Formula, Space group, experiment, Functional, Bulk modulus [GPa]
Zr3B4S, P-6m2, -, r²SCAN, 211
TiW₃Re₄, Im-3m, -, r²SCAN, 329
Ca2MgGe2, P4/mbm, -, r²SCAN, 50
TiTaN₂, P4/mmm, -, r²SCAN, 328
Ta6Co16Si7, Fm-3m, -, r²SCAN, 244
CrVO₂ClF, I4/m, -, r2SCAN+U, 58
CaRuSi₃, I4mm, -, r²SCAN, 111
Cs₄CdGa₁₂Bi₆P₄, I-43m, -, r²SCAN, 47
CoSbTe, Pmn21, -, r²SCAN, 100
MgSnP2, I-42d, -, r2SCAN+rVV10, 64
WCoB, Pnma, -, GGA-PBEsol, 358
VRe₄N₃, P-6m2, -, r²SCAN, 406
CaYC₄, I4₁/amd, -, r²SCAN, 90
B20 MnSi, P213, bulk modulus 167 GPa (X-ray diffraction in a diamond anvil cell), GGA-PBEsol, 215
Nd₄Zn₁₂PbSnGe₄, Pmm2, -, r²SCAN, 77
ordered Ge₀.₅Si₀.₅As, P3m1, -, r2SCAN+D4, 35
NiCoMn₂O₆, R3, -, r2SCAN+U, 200
Hf₃Ni₃Sb₄, I-43d, -, r²SCAN, 134
alpha-TiO, C2/m, -, GGA-PBEsol, 213
Rb₂Te₂, Pbam, -, r2SCAN+rVV10, 17
YSbO₄, C2/c, -, r²SCAN, 158
KSr₂BiTi₄O₁₂, Pmm2, -, r²SCAN, 120
K2MgV2O7, P-421m, -, r2SCAN+U, 41
BC₂P, Pna2₁, -, r²SCAN, 283